Calculated properties

Formula, Symmetry, System, Theory, Remark, Result, observed
GaInPSb, R3m, -1.6% uniaxial strain along [0001], LAK, -, V/N 28 Å³ per atom, -
ordered CdSn0.5Ge0.5As2, P1, -, LAK, -, theoretical band gap 0.0 eV, -
barium strontium titanium oxide (Ba2SrTi3O9), Cmmm, ε_biax = -1.5% in the (001) plane, rigid-ion Morse (force field), -, strain energy 4.111 meV per atom; direction-averaged in-plane stress σip (positive for tension) -3.564 GPa, -
lanthanum zirconium carbide (LaZrC4), C2/m, -, SevenNet-0 (machine-learned potential), doubtful: it relaxed to a cell whose proportions differ from the given one's by over 8%, ΔHf -0.2 eV atom⁻¹, -
PbCdPF, P4/nmm, -, optB88-vdW, -, electron effective mass 0.25 m_0, -
La-Pd compound LaPd5, P6/mmm, -, LDA, -, mass per unit volume 10.62 g/cm^3; mean nearest-neighbor separation 2.709 Å; lattice parameter a 5.257 Å; c 4.383 Å; average distance from the La site to its 18 nearest neighbors 3.293 Å, "a = 5.3, c = 4.431 Å (diffraction)"
FePtNi2, Pmmm, +0.8% biaxial strain in the (001) plane, r²SCAN, -, net magnetic moment μ 1.2 μ_B/atom, -
beta-quartz SiO2, -, ε_biax = +1% in the (10-10) plane, HSE06@PBE, -, theoretical min. direct gap 7.652 eV, "unstrained SiO2 (P42/mnm): optical gap = 8.75 eV (single crystal, 290 K, optical absorption threshold)"